spinel Al2S4Zn was studied in WC, where its calculated smallest direct gap equals 2.427 eV. ordered Ge0.5Si4.5C2 (Cm) (+1.5% biaxial strain in (100), no Poisson relaxation) was studied in optB88-vdW, where its density of states within about 0.4 eV of the Fermi level equals 0.070 states/eV per atom. Within DFT-PBEsol, ilmenite CdO3Sn (ε_biax = -1.5% in the (0001) plane) is found to have an electron effective mass of 0.17 m_e. Within DFT-PBEsol, vacancy-ordered double perovskite Cl6Cs2Pb (P = 1.5 GPa) is found to have a calculated band gap of 1.12 eV. SSeTa (P3m1) was studied in PBE+D3(BJ) (remark: doubtful), where its density of states within about 0.4 eV of the Fermi level equals 0.628 states/eV per atom. Within DFT-r2SCAN, Al4CoNi (P4/nmm) (remark: doubtful: it includes the strain energy of another functional's geometry) is found to have a formation energy of -0.33 eV/atom. Within BLYP, GeNi3RuSi3 (Pm) is found to have a volume of 13.9 Å³/atom. Within DFT-PBEsol, NaPd10Y (P6/mmm) (-0.8% [0001] uniaxial strain) is found to have a lattice constant a of 5.225 Å, a lattice constant c of 8.714 Å, a density of 9.478 g/cm³, a mean distance to the nearest neighbour of 2.692 Å, a shortest distance from Na to its first shell of neighbours of 3.017 Å and a longest distance from Na to its first shell of neighbours of 3.017 Å. AgRu (Cmmm) (P = 9 GPa) was studied in DFT-r2SCAN, where its density of states within about 0.2 eV of the Fermi level equals 0.714 states/eV per atom, its mean Fermi velocity equals 6.099 10⁵ m/s, its spin polarisation near the Fermi level equals 3.31 % and its largest spin moment on one atom equals 1.194 μB. Within r2SCAN+rVV10, Ti2CCl2 (P-3m1) is found to have a lowest optical phonon at the zone centre (negative if imaginary) of 146.8 cm⁻¹. Within DFT-PBE, CuIr2Ni (P-6m2) (constrained to the Co2NiCu lattice) is found to have a mean distance to the nearest neighbour of 2.494 Å and a mean distance from the Ir site to its 12 nearest neighbours of 2.509 Å. Within MACE-MPA-0 (machine-learned potential), berlinite (AlO4P) (ε_biax = -1.6% in the (11-20) plane) is found to have a volume of 13.5 Å³/atom. In experiments on unstrained AlO4P (P3221), the volume is 12.88 Å³/atom (298 K, diffraction). Within PBE+D3(BJ), hexagonal Rb3Sb (P63/mmc) (remark: doubtful: the gap is so narrow that the bands may be crossed or inverted) is found to have a calculated band gap of 0.12 eV. Experiment gives Rb3Sb (cubic, Li3Bi type, Fm-3m) a band gap of 1.0 eV (p-type). C2SiZr (Cm) was studied in DFT-PBE, where its electron effective mass equals 0.61 m_e. NiSi2 (Fm-3m) (-1.2% uniaxial strain along [001]) was studied in GFN1-xTB (tight binding), where its energy relative to the unstrained cell equals -0.131 meV/atom and its uniaxial stress, positive in tension equals 0.129 GPa. Within PET-OMat-S (machine-learned potential), N2ScY (P4/mmm) is found to have a shear modulus (Hill average) of 130.2 GPa, a Young's modulus (Hill average) of 311.3 GPa, an elastic constant C11 of 346.1 GPa, an elastic constant C12 of 76.93 GPa, an elastic constant C13 of 86.43 GPa and an elastic constant C33 of 340.6 GPa. Within revPBE+D4, MgS2 (R-3m) (starting from the R-3m structure) is found to have a volume of 19.9 Å³/atom. Within MEAM (force field), Fe4Co3Ni (Im-3m) (+2% uniaxial strain along [111]) is found to have a volume of 11.7 Å³/atom. Within PBE+D3(BJ), wurtzite InN (P63mc) (remark: doubtful) is found to have an elastic constant C44 of 44.31 GPa, a Poisson's ratio (Hill average) of 0.327, a Vickers hardness (empirical estimate) of 7.578 GPa, a longitudinal speed of sound in a polycrystal of 5.366 km/s, a transverse speed of sound in a polycrystal of 2.721 km/s and an elastic Debye temperature of 362.0 K. When it is measured, the Knoop hardness is 1140 kgf/mm² (wurtzite) and the Debye temperature is 660 K (298 K). When InN (P63mc) is measured, the C44 is 55 GPa (film, grazing-incidence inelastic x-ray scattering). Within DFT-PBE, Ag2InMg (Fm-3m) (constrained to the LiAg2In lattice) (remark: without LO-TO splitting) is found to have a highest zone-center phonon of 219 cm-1. ordered Ba0.5Ca0.5ZrO3 (P4/mmm) was studied in PBE0, where its calculated smallest direct gap equals 5.886 eV. Within DFT-r2SCAN, ReSe4W (P-6m2) (remark: doubtful: it includes the strain energy of another functional's geometry) is found to have a formation energy of -0.34 eV/atom. MgO6Sn5 (P4mm) (ε_biax = -0.8% in the (001) plane) was studied in DFT (LDA), where its volume equals 16.7 Å³/atom. Within LAK, a two-dimensional structure of GeS (biaxially strained in plane by +2%) (remark: doubtful: it relaxed to a cell whose proportions differ from the given one's by over 8%; without LO-TO splitting) is found to have a highest zone-center phonon of 364 cm-1. Ba2CaO9Sn3 (Cmmm) was studied in rigid-ion Morse (force field), where its volume equals 13.7 Å³/atom. L12 Fe3Ni was studied in MACE-MPA-0 (machine-learned potential) (remark: doubtful: the cell is unstable against strain in DFT), where its shear modulus (Hill average) equals 46.29 GPa, its Young's modulus (Hill average) equals 124.3 GPa, its elastic constant C11 equals 152.0 GPa, its elastic constant C12 equals 121.2 GPa, its elastic constant C44 equals 92.61 GPa and its Poisson's ratio (Hill average) equals 0.343. Within PET-OMat-S (machine-learned potential), CuAu-ordered GaAs0.5Sb0.5 (P-4m2) (remark: without LO-TO splitting) is found to have a highest zone-center phonon of 231 cm-1. Within GW (G₀W₀@PBEsol), AlIn2N4Y (P2/m) is found to have a calculated band gap of 1.07 eV. Within DFT-PBE, B1 ClNa (constrained to the AgCl lattice) is found to have a calculated smallest direct gap of 5.167 eV. Experimentally, unstrained ClNa (Fm-3m) has a band gap of 8.97 eV. Te2Zr (P-3m1) was studied in PBE+D3(BJ) (remark: without LO-TO splitting), where its highest zone-center phonon equals 226 cm-1. Within PET-OMat-S (machine-learned potential), ilmenite-type MgO3Si (-3% biaxial strain in (0001), no Poisson relaxation) is found to have an energy relative to the unstrained cell of 29.98 meV/atom and a mean in-plane stress, positive in tension of -18.78 GPa. Co2HfSc (P4/mmm) (P4/mmm ordering, 67% unlike pairs) was studied in PET-OMat-S (machine-learned potential), where its bulk modulus equals 128 GPa.